* TlSi3As3 (space group Pbam): r²SCAN+rVV10 cell volume per atom 24.5 Å³/atom
* AgGaCr2O8 (space group #147): r2SCAN cell volume per atom 13.4 Å³/atom
* TbB3O6 (space group C2/c): r2SCAN cell volume per atom 9.6 Å³/atom [measured: volume = 9.72 Å³/atom (293 K, diffraction)]
* Sr2IrInN (space group #123): r2SCAN cell volume per atom 23.5 Å³/atom